DFT results

DFT (r2SCAN) predicts that Ba2Sr2MnFeTa2O12 in C2/m has a volumetric mass density of 6.92 g/cm³, an energy above the convex hull of competing phases of 29 meV/atom and an atomization energy per atom of 6.23 eV per atom.
DFT (r2SCAN) predicts that Ba2Ge2Bi in P21/c has a magnetic moment of 0.00 μB/atom.
DFT (r2SCAN) predicts that NaBaPoBr in P4/nmm has a rigidity modulus of 12 GPa and an E-modulus of 31 GPa.
DFT (r2SCAN) gives Li5BO4 in Pbca a volume per atom of 7.8 Å^3/atom.
HSEsol predicts that RbLi3TiS4 in R3m has a volume per atom of 24.6 Å^3/atom.
r2SCAN+U gives Na2AgCr2O8 in P21/c a formation enthalpy of -1.58 eV per atom.
r2SCAN+rVV10 gives V3Se5 in C2/m a maximum magnetic moment on an individual atom of 1.74 μB, a magnetisation μ0M of 0.31 T, a magnitude of the spin polarisation P at the Fermi energy of 97 % and an energy by which FM order is favored over the best competing order of 9 meV per magnetic atom.
r2SCAN0 predicts that Li2BeCl4 in Pmn21 has a volume per atom of 21.4 Å^3/atom.
Experimentally, Ca2SiO4 (phase not stated) has a Young's modulus of 140 GPa. DFT (r2SCAN) gives K2NiF4-type Ca2SiO4 in I4/mmm a rigidity modulus of 112 GPa and an E-modulus of 276 GPa.
In the lab, Rb3Sb2Br9 (P-3m1) shows an optical gap of 2.48 eV (at an unstated temperature). HSEsol predicts that Rb3Sb2Br9 in P-3m1 has a calculated energy gap of 2.29 eV.
DFT (r2SCAN) predicts that the (321) surface of Cu3V4O12 in Im-3 has a γ_surf of 0.74 J m-2.
r2SCAN+rVV10 predicts that GaGePo in R-3m has a volume per atom of 29.1 Å^3/atom.
r2SCAN+rVV10 predicts that K2Ag3AuTe3 in C2/m has a volume per atom of 28.1 Å^3/atom.
DFT (r2SCAN) predicts that Sc2Ag3Ge3 in Amm2 has a formation enthalpy of -0.23 eV per atom.
DFT (PBEsol) gives L21 Fe2CrGa in Fm-3m a formation enthalpy of -0.07 eV per atom.
r2SCAN+rVV10 gives Sn3SbAs in P63/mmc a formation enthalpy of 0.22 eV per atom.
r2SCAN+U predicts that Co2VO5 in C2/c has a volumetric mass density of 4.35 g/cm³ and an energy above the convex hull of competing phases of 66 meV/atom.
DFT (r2SCAN) predicts that AlTi3N5 in Pm has a volumetric mass density of 3.97 g/cm³, an energy above the convex hull of competing phases of 87 meV/atom, an atomization energy per atom of 6.22 eV per atom and an electronic DOS g(EF) of 0.22 per eV per atom.
Experimentally, Ti3O5 (C2/m) has a formation enthalpy of -2459.4 kJ/mol (298 K). r2SCAN+U gives Ti3O5 in C2 a formation enthalpy of -3.21 eV per atom.
r2SCAN+U predicts that Fe6In7AlO21 in P63/m has a volumetric mass density of 6.10 g/cm³ and an energy above the convex hull of competing phases of 14 meV/atom.
r2SCAN+rVV10 gives AgGaNb2S5 in Pmn21 a volumetric mass density of 5.11 g/cm³, an energy above the convex hull of competing phases of 38 meV/atom, an atomization energy per atom of 4.90 eV per atom and an electronic DOS g(EF) of 0.05 per eV per atom.
DFT (r2SCAN) predicts that Sr5O3 in P-3 has a formation enthalpy of -2.18 eV per atom.
r2SCAN+rVV10 predicts that CuMoS2 in P-3 has a volume per atom of 16.1 Å^3/atom.
DFT (r2SCAN) gives SrLaCuN2 in P-3m1 a volumetric mass density of 5.06 g/cm³, an energy above the convex hull of competing phases of 105 meV/atom and an atomization energy per atom of 4.68 eV per atom.
DFT (r2SCAN) predicts that Al3NbO6 in R-3 has a volumetric mass density of 4.80 g/cm³, an energy above the convex hull of competing phases of 76 meV/atom and an atomization energy per atom of 6.48 eV per atom.
DFT (r2SCAN) gives SrO in Pm-3m a magnetic moment of 0.00 μB/atom.
r2SCAN+rVV10 gives NiAs-type CrSe in P63/mmc a formation enthalpy of -0.68 eV per atom.
r2SCAN+U predicts that MgMnScO4 in P31m (remark: the magnetic order is undecided) has a magnetic moment of 0.19 μB/atom.
the learned potential PET-MAD, at its own relaxed structure and not DFT's gives Ge2Mo2N5 in P63/mmc an equilibrium volume predicted by a machine-learned interatomic potential of 11.22 Å^3/atom, a formation energy from a machine learning potential at its own optimized geometries of -0.347 eV per atom and a machine-learned force field energy above the hull of competing phases at MLFF-optimised geometries of 8 meV/atom.
DFT (r2SCAN) predicts that the (105) surface of Co5Al4Si in P4/mmm has a γ_surf of 2.16 J m-2.
DFT (r2SCAN) gives the (20-1) face of Ba3Sn4Ge2 in C2/m a γ_surf of 0.54 J m-2.
r2SCAN+U+rVV10 predicts that CoSnNbO6 in Pnc2 has a formation enthalpy of -2.08 eV per atom.